Computed values

Task: estimate the DFT-PBEsol result for NaMgPt₄ [P6̄].
Answer: atomic volume 15.4 Å^3/atom

Task: estimate the SCAN result for K₂MgO₂ [Immm].
Answer: atomic volume 17.8 Å^3/atom

Task: estimate the DFT-PBE result for α-Si₃N₄.
Answer: atomic volume 10.8 Å^3/atom
Measurements on it find a volume of 10.49 Å³/atom (diffraction).

Task: estimate the PBE+U result for CaGd₃Si₈ [R32].
Answer: atomic volume 21.0 Å^3/atom

Task: estimate the DFT-PBEsol result for Sr₂VSnS₆ [P3̄m1].
Answer: atomic volume 22.1 Å^3/atom

Task: estimate the DFT-PBE result for TiMoN2 [P-6m2] (-2% biaxial strain in the (10-10) plane).
Answer: atomic volume 9.7 Å^3/atom

Q: What does DFT-PBEsol give for Li₂TaNbO₆ [Pmm2]?
A: The atomic volume is 12.2 Å^3/atom.

Q: What does CHGNet 0.3.0 (machine-learned potential) give for Pr₂MoN₂O₂ [P6̄m2] (at a pressure of 2.5 GPa)?
A: The atomic volume is 15.1 Å^3/atom.

Task: estimate the DFT-PBE result for Ge₃C [P3m1].
Answer: atomic volume 17.7 Å^3/atom

Task: estimate the DFT-PBE result for SbAlNAs [P3m1].
Answer: atomic volume 20.9 Å^3/atom

Q: What does PET-MAD-S 1.6+D3(BJ) (machine-learned potential) give for HfPtS₄ [P2/m]?
A: The atomic volume is 20.5 Å^3/atom.

Q: What does DFT (LDA) give for CrFePd6 [I4mm] (+0.75% uniaxial strain along [110]) (remark: doubtful: the cells may be in different spin or electronic states, so their differences needn't come from the stated change)?
A: The atomic volume is 13.7 Å^3/atom.